Computed values

Compound  Space group  Case  Functional  Remark  Result  observed
Zn₂CdS₃  No. 156  -  PBE  -  hole effective mass (harmonic mean over directions) 0.397 m₀; Voigt–Reuss–Hill shear modulus 25.82 GPa; VRH-averaged elastic modulus E 68.03 GPa; C11 100.3 GPa; C12 42.45 GPa  -
Zr₅W₃Si₆Ge₂  No. 25  -  PBEsol  -  ΔEf -0.33 eV atom⁻¹  -
Zr₂ScKO₆  No. 38  -  PBE  -  electron effective mass m* 1.71 m₀  -
HgPb₂S₃  No. 164  -  HSE06  -  calculated bandgap 0.61 eV  -
NbTaAl₂Ca₄O₁₂  No. 139  -  HSE06@PBE  -  calculated minimum direct band gap 3.309 eV  -
ZrHfCo₄Si₄  No. 65  -  PET-OMat-S (machine-learned potential)  -  ΔEf -0.78 eV atom⁻¹  -
Mn2Ag4GaPb  R-3m  -  WC  -  total magnetic moment per atom 1.06 μB per atom  -
ordered HgSe₀.₅Te₀.₅  No. 160  with the lattice vectors of Cd₂SeTe  LDA (VWN)  -  calculated bandgap 0.00 eV  -
ZnSiN₂  No. 156  +1.6% [11̄00] uniaxial strain  HSE06@PBE  -  calculated minimum direct band gap 2.119 eV  -
GeS  -  atomically thin sheet  HSEsol  -  valence band maximum below the vacuum level 4.90 eV  -
wurtzite GaN  -  biaxially strained by +0.5% in the (0001) plane  PBE  -  direction-averaged optical dielectric constant 5.804; static refractive index n(0) averaged over directions 2.409  unstrained GaN (P63mc): electronic permittivity = 5.35, refractive index = 2.6 (near the band-gap wavelength)
B1 InN  -  -  LDA  without LO-TO splitting  maximum zone-center phonon frequency (no LO-TO splitting) 289 cm⁻¹  InN (F-43m): highest zone-centre phonon = 457 cm⁻¹ (film, Raman scattering)